Computed values

- Pb3Sn3S2Se4 [P-3m1]: HSE06 (remark: doubtful: the gap is so narrow that the bands may be inverted) mean electron mass 0.11 m_e
- In₂B₃N₃P₂ [I-4m2]: MS-B86bl reflectance at 589 nm 60.18 %, refractive index at 193 nm 1.380, extinction coefficient at 193 nm 1.611
- Pb2SnZnTe4 [P4/mmm]: PET-OMat-S (machine-learned potential) volume 32 Å³/atom
- K₂CAs₂ [I4/mmm]: v2-sregTM hole mass (harmonic mean over directions) 0.668 m_e
- C₁₄H₂₄N₂NiO₁₅P₄ [C2/c], +1% equibiaxial strain in (001): r²SCAN+rVV10 largest spin moment on one atom 1.685 μB
- Ge3S2Te4 [P3m1], at 2 GPa: LDA calculated band gap 0.0 eV
- ordered AlSe₀.₅S₀.₅ [R3m]: PBEsol+D3 elastic constant C13 14.24 GPa, elastic constant C33 45.07 GPa, elastic constant C44 11.47 GPa, Poisson's ratio (Hill average) 0.256
- InSbTe₃ [Cmc2₁]: SevenNet-l3i5+D3(BJ) (machine-learned potential) volume 32 Å³/atom
- Ni₄Pt₃Mn [P4/mmm], -1% equibiaxial strain in (001): PBEsol (remark: not the ground state) volume 12 Å³/atom
- chalcopyrite AlAgSe₂, -1.6% uniaxial strain parallel to [110]: r²SCAN0 calculated band gap 3.3 eV; vs experiment: unstrained AlAgSe2 (I-42d): band gap 2.55 eV
- ScCuTe₂ [I-42d]: HSE06 calculated band gap 1.9 eV
- ordered Mg₀.₄Hg₀.₆Te [I-4m2], +1.6% equibiaxial strain in (001): PBEsol energy relative to the unstrained cell 1.962 meV/atom, mean in-plane stress, positive in tension 0.572 GPa
- UAs [Fm-3m]: MACE-MPA-0 (machine-learned potential) volume 24 Å³/atom; vs experiment: volume 23.96 Å³/atom (diffraction)
- Sn₄Ge₄SeSTe₆ [Pm], -1% equibiaxial strain in (001): HSE06 lattice constant a 7.270 Å, lattice constant b 4.200 Å, lattice constant c 15.04 Å, density 6.014 g/cm³, mean distance to the nearest neighbour 2.838 Å, shortest distance from Sn to its first shell of neighbours 2.693 Å
- Sn₃Ge₃STe₅ [Cm]: PET-OMAD-S (machine-learned potential) energy of formation -0.2 eV/atom
- C₁₄N₂H₆SeS [P1], under 6 GPa: HSE06+D3(BJ) calculated smallest direct gap 2.114 eV
- Al₂Ca₂O₅ [Ima2]: PBEsol volume 11 Å³/atom
- NiCaSi₂ [R-3m]: r2SCAN elastic Debye temperature 486.6 K
- Pb₂Co₂Ir₂ZrHf [P-4m2]: MGGAC net moment 0.5 μB/atom
- CuIrTi₂Zr₂ [P4/mmm]: HSE06 calculated band gap 0.0 eV
- SnSr₃Te₄ [Pmm2], +2% uniaxial strain parallel to [001]: PBEsol volume 35 Å³/atom
- hexagonal close-packed Ni, under biaxial strain of -3% in the (10-10) plane, other dimensions fixed: r2SCAN net moment 0.7 μB/atom; vs experiment: unstrained Ni (fcc, Fm-3m): saturation moment per atom 0.61 μB (0 K)
- Pt₃MnY₂Si₄ [P-4m2]: LDA volume 16 Å³/atom
- SnCd₃Ag₂ [C2/m]: PBEsol energy of formation 0.0 eV/atom
- Sb₂Ga₂Se₃Te₃ [P2/m]: MS-B86bl (remark: doubtful: it includes the strain energy of another functional's geometry) energy of formation -0.2 eV/atom
- MoTa₂Si₂ [P4/mbm]: r2SCAN lattice constant a 6.548 Å, lattice constant c 3.540 Å, density 11.24 g/cm³, mean distance to the nearest neighbour 2.506 Å
- Sn3HfSSe7 [Cm], +0.5% uniaxial strain along [010]: r²SCAN+rVV10 volume 26 Å³/atom
- InAg₇ [Fmmm]: PET-OMAD-S (machine-learned potential) shear modulus (Hill average) 34.18 GPa, Young's modulus (Hill average) 92.55 GPa, Poisson's ratio (Hill average) 0.354, longitudinal speed of sound in a polycrystal 3.789 km/s, transverse speed of sound in a polycrystal 1.801 km/s, elastic Debye temperature 234.0 K
- AuCoBa₂N [P4/mmm], -1% equibiaxial strain in (001): PET-OMat-S (machine-learned potential) volume 24 Å³/atom
- L11 CuPt, -1% uniaxial strain parallel to [11-20]: LDA volume 13 Å³/atom
- zircon-type YbAsO₄, -3% uniaxial strain parallel to [001]: MS0 mean electron mass 0.42 m_e
- BiIn [P4/mmm]: BLYP (remark: doubtful) mean Fermi velocity 8.136 10⁵ m/s